Ge2Ga2Te5 (space group P-3m1) by PET-OMat-S (machine-learned potential) (remark: doubtful: it includes the strain energy of another functional's geometry) → formation energy per atom -0.13 eV/atom
L10 FePt (space group P4/mmm) by PBEsol → formation energy per atom -0.21 eV/atom; vs measured: formation enthalpy = -45.9 kJ/mol, or -0.238 eV per atom (give or take 0.02)
WTiAl10 (space group P312) by PBEsol → formation energy per atom -0.17 eV/atom
Ca3ReH7 (space group P63/mmc, No. 194) by PBEsol → formation energy per atom -0.52 eV/atom